rhombohedral Bi2Te3 (space group R-3m) by B3LYP (remark: it relaxed far from the starting structure) -> calculated E_g^dir 1.95 eV [measured: smallest direct gap = 0.18 eV]
cubic AlSb by PBE -> isotropic modulus of rigidity 29.1 GPa, isotropic Young's modulus 73.0 GPa, isotropic transverse contraction ratio 0.254, c11 76.7 GPa, c12 35.6 GPa, c13 35.6 GPa [measured: shear modulus = 33 GPa (polycrystal, 298 K), Young's modulus = 83 GPa (polycrystal, 298 K), Poisson's ratio = 0.268 (isotropic average of measured elastic constants), C11 = 88 GPa, C12 = 44.27 GPa (single crystal, 300 K)]